{"formula": "TmOBr", "sg": "P4/nmm, #129", "case": "temperature: 300", "xc": "r2SCAN+rVV10", "lattice thermal conductivity along c at 300 K by the Boltzmann equation in r2SCAN [W/(m K)]": 0.86}
{"formula": "La₃HoO₄Te₂", "sg": "Amm2, #38", "xc": "PBEsol", "volume [Å³/atom]": 20.8}
{"formula": "Cd(IO₃)₂", "sg": "P2₁, #4", "xc": "r²SCAN", "volume [Å³/atom]": 16.0, "experimental value": "Cd(IO3)2 (P212121): volume = 15.86 Å³/atom (diffraction)"}
{"formula": "TiSe₃", "sg": "Pmmn, #59", "case": "temperature: 600", "xc": "a constant relaxation time in r2SCAN with spin-orbit coupling", "Seebeck coefficient without doping at 600 K [μV/K]": -77}
{"formula": "PtBr2", "sg": "Pnnm", "xc": "rev-vdW-DF2", "density [g/cm³]": 7.37, "energy above competing phases [meV/atom]": 78, "experimental value": "PtBr2 (phase not stated): density = 6.65 g/cm³ (298 K)"}
{"formula": "SrLuTcH6", "sg": "P63mc", "xc": "HSE06", "calculated band gap [eV]": 3.39}
{"formula": "BaSrSi₄", "sg": "P6/mmm, #191", "xc": "r²SCAN", "energy of formation [eV/atom]": -0.38}
{"formula": "Rb₂I₆BrCl", "sg": "P1, #1", "xc": "HSE06", "calculated least direct gap [eV]": 2.64}
{"formula": "Rb₂CdGeO₄", "sg": "I-4, #82", "xc": "r²SCAN", "calculated band gap [eV]": 2.98}
{"formula": "LaRh₄Pt₃As₃", "sg": "P-6m2, #187", "xc": "the learned potential PET-MAD, at its own relaxed structure and not DFT's", "volume, as a learned potential alone relaxes it [Å³ per atom]": 16.70, "formation energy, as a learned potential alone relaxes it [eV per atom]": -0.461, "energy above rivals, as a learned potential alone relaxes it [meV per atom]": 279}
{"formula": "NaBP₂O₇", "sg": "Pcca, #54", "xc": "HSE06", "calculated least direct gap [eV]": 7.83}
{"formula": "KCdAs₃O₆", "sg": "R3, #146", "xc": "r²SCAN", "energy of formation [eV/atom]": -1.31}
{"formula": "As₄O₆", "sg": "I-43m, #217", "xc": "r2SCAN+rVV10", "volume [Å³/atom]": 19.1, "experimental value": "As4O6 (P21/c): volume = 16.34 Å³/atom (298 K, diffraction)"}
{"formula": "Ho₂CoGe₆", "sg": "Amm2, #38", "xc": "PBEsol, Reuss's bound at 300 K", "Reuss bulk modulus at 300 K by PBEsol [GPa]": 90.4}
{"formula": "CaPoI", "sg": "P4/nmm, #129", "xc": "r2SCAN+rVV10, from the optical spectrum", "plasma energy of the free electrons [eV]": 5.07}
{"formula": "NaSrBrCl2", "sg": "P63mc", "xc": "r²SCAN", "electronic permittivity": 2.55, "lowest optical vibration at Γ [cm⁻¹]": 32, "highest vibration at Γ, with the longitudinal shift [cm⁻¹]": 249, "mean frequency of the polar vibrations [cm⁻¹]": 75}
{"formula": "WMnP₂", "sg": "P-3m1, #164", "xc": "r²SCAN", "energy of formation [eV/atom]": -0.46}
{"formula": "WSCl₄", "sg": "I4/m, #87", "xc": "r2SCAN+rVV10", "density [g/cm³]": 4.07, "cohesive energy [eV/atom]": 3.64, "experimental value": "WSCl4 (P-1): density = 3.76 g/cm³ (single crystal, X-ray density, X-ray diffraction)"}
{"formula": "MnSnO3", "sg": "R3c", "xc": "r2SCAN+U", "energy of formation [eV/atom]": -1.97}
{"formula": "IrCd₄", "sg": "Im-3m, #229", "xc": "anisotropic Eliashberg theory in PBEsol", "superconducting temperature by anisotropic Eliashberg theory [K]": 0.7}
{"formula": "LiTcN₂", "sg": "P6₃/mmc, #194", "case": "temperature: 300", "xc": "Boltzmann equation in r2SCAN", "mean lattice thermal conductivity at 300 K by the Boltzmann equation in r2SCAN [W/(m K)]": 43.45}
{"formula": "Sc₂AsSe", "sg": "R-3m, #166", "xc": "PBEsol", "phonon-limited resistivity at 300 K along the best direction [μΩ cm]": 17.08, "ratio of the highest to the lowest resistivity by direction": 1.18, "phonon-limited resistivity at 77 K by Ziman's formula [μΩ cm]": 2.18, "rise of the phonon-limited resistivity with temperature at 300 K [% per K]": 0.38, "Drude lifetime of the electrons at 300 K [fs]": 12.0, "plasma energy in PBEsol [eV]": 4.77}
{"formula": "TiB₂O₅", "sg": "Amm2, #38", "xc": "r2SCAN+rVV10", "calculated least direct gap [eV]": 2.99}
{"formula": "ThSe", "sg": "Fm-3m", "xc": "PBEsol", "phonon-limited resistivity at 300 K along the best direction [μΩ cm]": 12.51, "ratio of the highest to the lowest resistivity by direction": 1.00, "phonon-limited resistivity at 77 K by Ziman's formula [μΩ cm]": 2.73, "rise of the phonon-limited resistivity with temperature at 300 K [% per K]": 0.34, "Drude lifetime of the electrons at 300 K [fs]": 12.6, "plasma energy in PBEsol [eV]": 5.56}
{"formula": "Ca2(CN2)F2", "sg": "P-3m1", "xc": "HSE06", "calculated least direct gap [eV]": 5.34, "density [g/cm³]": 2.63, "energy above competing phases [meV/atom]": 10}
{"formula": "orthorhombic BaCO₃", "sg": "Pnma, #62", "xc": "r²SCAN", "net moment [μB/atom]": 0.00}
{"formula": "Se₃Br₂", "sg": "C2, #5", "xc": "r2SCAN+rVV10", "density [g/cm³]": 4.49, "energy above competing phases [meV/atom]": 58, "cohesive energy [eV/atom]": 2.23}
{"formula": "NbVAs", "sg": "P-62m, #189", "xc": "r²SCAN", "volume [Å³/atom]": 15.1}
{"formula": "AuSnAs", "sg": "Cc, #9", "xc": "optB86b-vdW", "net moment [μB/atom]": 0.00}
{"formula": "HfTe4Cl6", "sg": "P-1", "xc": "r2SCAN+D4", "density [g/cm³]": 4.35, "energy above competing phases [meV/atom]": -1}
{"formula": "BaAu", "sg": "Cmcm, #63", "xc": "r²SCAN", "energy of formation [eV/atom]": -0.79}
{"formula": "AgHg2Te2I", "sg": "Cmc21", "xc": "r²SCAN", "net moment [μB/atom]": 0.00}